formula & space group & case & measured & method & remark & result \\
\hline
tetragonal Nb-Mn-Al compound Nb₄Mn₅Al(110) surface & P4/mmm, #123 & 8.6 Å film & - & r2SCAN & - & net spin moment 0.65 Bohr magnetons per atom \\
hexagonal WNb₂CN₂(112̄0) surface & P6̄m2, #187 & 4.4 Å film & - & HSE06 & - & calculated VBM–CBM gap 0.00 eV \\
tetragonal Ti-Nb-Mo-Ni compound Ti₇NbMo₂Ni₂ & I4mm, #107 & - & - & PBEsol & - & average DOS within approximately ±0.4 eV of the Fermi level 1.264 states/eV per atom; ω_max(Γ) of the simulation cell 273.7 cm⁻¹; E_mix (ref. Ti₄MoNi and Nb₄MoNi, both P4/mmm) 5.344 meV per atom \\
PbAlO3 & Pm-3m & - & - & r2SCAN & - & bulk elastic modulus 160 GPa \\
tetragonal Au-Ag-In compound AuAgIn(110) surface & I4mm, #107 & 12.6 Å film & - & r2SCAN+SOC & doubtful: it includes the strain energy of another functional's geometry & γ_surf 0.50 J/m² \\
tetragonal Ti-Pt compound TiPt₈ & I4/mmm, #139 & substitutional gold on the titanium site (AuTi), 20% Au & - & r2SCAN & - & lattice parameter a 8.342 Å; lattice parameter c 3.940 Å; mean dopant–neighbour distance over the 12 closest atoms 2.797 Å; atomic volume change ΔΩ/Ω0 0.529 % \\
trigonal cobalt sulfide CoS & P3̄m1, #164 & - & - & BLYP & - & average DOS within approximately ±0.4 eV of the Fermi level 0.782 states/eV per atom \\
tetragonal U-Pd-Sn compound U₂Pd₂Sn & P4/mbm, #127 & - & - & PBEsol & - & net spin moment 0.83 Bohr magnetons per atom \\
monoclinic hafnium niobium molybdenum carbide HfNb₂MoC₄ & C2/m, #12 & - & - & r2SCAN & - & formation energy -0.61 eV per atom \\
tetragonal Ru-Ir-Ni compound RuIr₆Ni & P4/mmm, #123 & neutral iridium-on-nickel antisite (IrNi), 32-atom cell, from the pure elements & - & r2SCAN & - & ΔEf -0.24 eV \\
Heusler Co₂MnGe & - & substitutional nickel on the germanium site (NiGe), 1 in 8 & - & r2SCAN+rVV10 & - & average DOS within approximately ±0.4 eV of the Fermi level 0.440 states/eV per atom; spin polarization near EF 35.71 %; M_tot per cell 42.02 μB; largest local spin magnetic moment μ_spin 3.229 μB \\
orthorhombic cerium sulfide Ce₂S₃ & Pnma, #62 & - & - & r2SCAN & - & net spin moment 0.38 Bohr magnetons per atom \\
orthorhombic barium yttrium oxide BaY₂O₄ & Cmcm, #63 & neutral yttrium vacancy defect (VY), 28-atom cell & - & r2SCAN & - & calculated largest spacing between adjacent energy levels near the Fermi level 2.719 eV; calculated electronic gap between occupied and empty levels 0.411 eV \\
tetragonal Mg-Pt-In compound MgPtIn₄(100) surface & I4/mcm, #140 & 10.3 Å film & - & PBEsol & - & electron work function 4.03 eV \\
orthorhombic Ta-Nb compound TaNb₂ & Cmmm, #65 & - & - & TM & - & average DOS within approximately ±0.4 eV of the Fermi level 1.392 states/eV per atom \\
monoclinic silver indium gallium selenide Ag₃In₂GaSe₆ & C2, #5 & neutral selenium vacancy defect (VSe) (site 4 of 6), 24-atom cell & - & HSE06 & - & mean outward relaxation of the nearest neighbours around the defect -0.418 Å; largest host-atom relaxation distance 0.843 Å \\
Ga-III & I4/mmm & (101) surface, 9.5 Å film & Ga (Cmce): work function = 4.2 eV & LDA & - & electron work function 4.18 eV \\
magnesium mercury iodide MgHgI₂ & - & slab model of the (112̄0) surface, about 8 Å thick (on the ordered crystal's own axes) & - & LDA & - & electron affinity χ 3.25 eV \\
Ag2Cu7 & P-31m & - & - & PET-OMat-S (machine-learned potential) & without LO-TO splitting & maximum zone-center phonon frequency (no LO-TO splitting) 220 cm⁻¹ \\
orthorhombic Ca-Sc-Ni-Al compound CaScNi₂Al₄(010) surface & Amm2, #38 & 6.0 Å film & - & HSE06 & - & electron work function 3.78 eV \\
tetragonal Ir-Co-Al compound IrCo₄Al₅(101) surface & P4/mmm, #123 & 11.2 Å film & - & HSE12s & doubtful: it includes the strain energy of another functional's geometry & γ_surf 0.10 J/m² \\
orthorhombic sodium palladium silicide NaPd₃Si₂ & Imm2, #44 & - & - & HSE06 & - & average DOS within approximately ±0.4 eV of the Fermi level 0.176 states/eV per atom \\
tetragonal Ca-In-Sn compound CaIn₆Sn & P4/mmm, #123 & neutral indium vacancy defect (VIn) (site 2 of 2), 32-atom cell, from the pure elements & - & LDA & doubtful: it includes the strain energy of another functional's geometry & ΔEf 0.87 eV \\
Heusler InPd₂Ti(110) surface & - & 6.7 Å film & - & MS-B86bl & - & average DOS within approximately ±0.2 eV of the Fermi level 0.761 states/eV per atom \\